Simulation summary

- HfO₂, (001) thin film, roughly 8 angstroms thick: RPBE IP 5.0 eV
- (11-20)-oriented In₂AlAs₃ surface (P3m1, no. 156), film thickness 8.5 Å: HSE06 IP 5.5 eV
- (11-20)-oriented LiBC surface (P6₃/mmc, no. 194), film thickness 6.9 Å: r2SCAN IP 4.6 eV
- Cd2ZnS2Se (I-4m2), (100) surface, 8.1 Å film: PBEsol IP 5.7 eV
- (11-20)-oriented ordered Sn₀.₂₅Si₀.₇₅C surface (P3m1, no. 156), film thickness 8.0 Å: HSE06 IP 5.5 eV
- (10-10)-oriented wurtzite Si₀.₅Ge₀.₅ surface, 6.8-Å-thick slab passivated with hydrogen: PBEsol IP 4.5 eV
- ordered BiSbSe₁.₅Te₁.₅, two-dimensional structure: HSE03 (remark: doubtful) IP 5.9 eV
- (110)-oriented Ga₄GeS₈ surface (C2/m, no. 12), film thickness 3.5 Å: HSEsol (remark: doubtful: the cells may differ in a second way, such as a distortion that only some of them made, so their differences needn't come from the stated change) IP 7.1 eV
- (11-20)-oriented ordered GaP₀.₆As₀.₄ surface (R3m, no. 160), film thickness 5.9 Å: revTPSS IP 5.2 eV
- (010)-oriented GeSi₂N₄ surface (P2₁/m, no. 11), film thickness 6.0 Å: HSE06@PBE IP 7.0 eV
- (100)-oriented tetragonal SrTiO₃ surface, film thickness 5.6 Å: PBE IP 5.4 eV; vs expt.: SrTiO3 (cubic perovskite, Pm-3m): ionisation energy = 7.5 eV ((001) face, photoelectron spectroscopy)
- stishovite (SiO2) (P42/mnm), (100) surface, 6.3 Å film: r2SCAN IP 9.1 eV; vs expt.: SiO2 (amorphous): ionisation energy = 9.4 eV
- (11-20)-oriented Tl₂TiF₆ surface (P-3m1, no. 164), film thickness 8.8 Å: PBEsol+U IP 7.5 eV
- W₃TeSe₅, two-dimensional structure: r2SCAN (remark: doubtful) IP 5.0 eV
- (100)-oriented In₃AsSb₂ surface (I-4m2, no. 119), film thickness 6.9 Å: HSE03 IP 4.9 eV
- Ga₁₃C₂, (0001) thin film, approximately 12 Å thick, with Al on the outermost Ga sites: PBEsol IP 3.5 eV
- BN, Si replacing B in a sheet, on 1 of 16 sublattice sites: LDA (remark: doubtful) IP 4.6 eV
- (11-20)-oriented ordered Ga₀.₅Al₀.₅P surface (P3m1, no. 156), film thickness 7.8 Å: PBE IP 5.7 eV
- (11-20)-oriented ordered InP₀.₄As₀.₂Sb₀.₄ surface (R3m, no. 160), film thickness 8.7 Å: WC IP 4.8 eV
- Hf₂SnS₆, neutral Hf vacancy in a sheet, simulation box of 27 atoms: HSE06 (remark: doubtful) IP 7.0 eV
- (100)-oriented GaAl₂As₃ surface (I-4m2, no. 119), film thickness 8.0 Å: HSE06@PBE IP 5.6 eV
- (001)-oriented ZrOS surface (P2₁3, no. 198), film thickness 11.3 Å: LDA IP 4.9 eV
- (010)-oriented monoclinic NaOH surface, film thickness 10.1 Å: AM05 IP 3.9 eV
- (010)-oriented ordered Hf₀.₅Zr₀.₅O₂ surface (Pc, no. 7), film thickness 15.1 Å: HSE06@PBE IP 8.2 eV
- gamma-GaSe (R3m), sheet, 1 layer: revPBE+D3(BJ) IP 5.7 eV; vs expt.: GaSe (phase not stated): ionisation energy = 5.4 eV
- MoW₂S₃Se₃, two-dimensional structure: HSEsol (remark: doubtful) IP 6.3 eV
- (100)-oriented HgMg₂SeTe₂ surface (Imm2, no. 44), film thickness 9.0 Å: PBEsol IP 5.5 eV
- ScAsSeTe₂, two-dimensional structure: PW91 (remark: doubtful) IP 5.7 eV
- (110)-oriented zinc blende InSb surface (F-43m, no. 216), film thickness 14.1 Å: PBE IP 4.5 eV; vs expt.: ionisation energy = 4.77 eV (single crystal, (110) face, 300 K, p-type, 5e14 cm-3, photoelectric emission)
- (100)-oriented ordered In₀.₄Ga₀.₆Sb surface (Imm2, no. 44), film thickness 6.7 Å: r2SCAN IP 4.8 eV
- wurtzite BP (P63mc), (10-10) surface, 8.3 Å film: PBE+D4 IP 5.2 eV
- (10-10)-oriented wurtzite AlN surface, film thickness 13.5 Å: r2SCAN+D3(BJ) IP 5.9 eV; vs expt.: AlN (P63mc): ionisation energy = 9.5 eV (air-exposed epitaxial film, unchanged after sputter and anneal, synchrotron ARUPS)